Computed values

crystal & space group & functional & result & expt. \\
\hline
monoclinic HfTeS & Cm & r²SCAN+rVV10 & mean atomic volume 27.6 Å³/atom & - \\
trigonal BaCu2SnS4 & P3121 & r2SCAN & mean atomic volume 23.1 Å³/atom & - \\
orthorhombic CsFeO2 & Pnma & r2SCAN & site magnetic moment (max.) 3.47 μB; saturation magnetization 0.00 T; energy advantage of parallel spin alignment over the best alternative arrangement -507 meV per magnetic atom & CsFeO2 (Pbca): ordered moment = 3.9 μB (for Fe, neutron powder diffraction) \\
tetragonal Mn2Fe2Co3Ni & P4/mmm & r2SCAN & E_f -0.25 eV/atom & - \\
KLaS2 & P3m1 & PBE & total magnetic moment per atom 0.00 μB/atom & - \\
Ba2GdNbO6 & I4/m & r2SCAN & mean atomic volume 15.4 Å³/atom & volume = 15.33 Å³/atom (diffraction) \\
trigonal NaP2N3H2 & P31m & HSE06 & mean atomic volume 13.6 Å³/atom & - \\
triclinic Zn2P2S6 & P-1 & r²SCAN+rVV10 & mean atomic volume 21.0 Å³/atom & - \\
K2Mn3S4 & C2/m & r2SCAN & site magnetic moment (max.) 4.02 μB; saturation magnetization 0.00 T; energy advantage of parallel spin alignment over the best alternative arrangement -300 meV per magnetic atom & - \\
monoclinic CsAg3S2 & C2/m & r²SCAN+rVV10 & mean atomic volume 23.7 Å³/atom & volume = 24.09 Å³/atom (diffraction) \\
CaEuO2 & R-3m & r2SCAN & shear modulus μ 71.8 GPa; Young's modulus (Y) 177 GPa & - \\
cubic Cs2NaAgF6 & Fm-3m & r2SCAN & calculated smallest direct gap 1.35 eV & - \\